{"compound": "Mo₅Ti₃N₈", "space_group": "Pmm2, No. 25", "system": "+3% uniaxial strain along [001]", "method": "r2SCAN+rVV10", "density of states N(E) averaged over approximately EF ± 0.4 eV [states/eV per atom]": 0.322}
{"compound": "Au₂PtMn₃Sb₃", "space_group": "P3m1, No. 156", "method": "LDA (VWN)", "magnetization M [μ_B/atom]": 1.51}
{"compound": "InGaTe2", "space_group": "P4/mmm", "method": "PW91", "remark": "doubtful", "average vF [10⁵ m/s]": 7.526}
{"compound": "ZnCoK₂F₆", "space_group": "P4/mmm, No. 123", "method": "PBE+U", "formation energy per atom [eV per atom]": -2.74}
{"compound": "B2 cobalt aluminide", "space_group": "Pm3̄m, No. 221", "method": "DFT (PBE)", "density of states N(E) averaged over approximately EF ± 0.2 eV [states/eV per atom]": 0.430, "Hill shear modulus [GPa]": 109.6, "polycrystalline Young's modulus (Hill) [GPa]": 273.3, "single-crystal elastic constant C11 [GPa]": 280.3, "single-crystal elastic constant C12 [GPa]": 129.6, "single-crystal elastic constant C44 [GPa]": 140.9, "measured": "Young's modulus = 300 GPa (B2, 250 K)"}
{"compound": "w-aluminum nitride", "system": "-0.8% biaxial strain in the (10-10) plane", "method": "CHGNet 0.3.0+D3(BJ) (machine-learned potential)", "mean atomic volume [Å3/atom]": 10.3, "measured": "unstrained AlN (P63mc): volume = 10.43 Å³/atom (diffraction)"}
{"compound": "GeMn₂O₄", "space_group": "Fd3̄m, No. 227", "method": "DFT (PBEsol)", "remark": "not the ground state; doubtful: it includes the strain energy of another functional's geometry", "formation energy per atom [eV per atom]": -1.49}
{"compound": "perovskite lanthanum titanium trioxide", "space_group": "Pnma, No. 62", "method": "DFT (PBEsol)", "remark": "doubtful: a missing or small moment may come from starting with too little spin, or none", "density of states N(E) averaged over approximately EF ± 0.4 eV [states/eV per atom]": 0.458}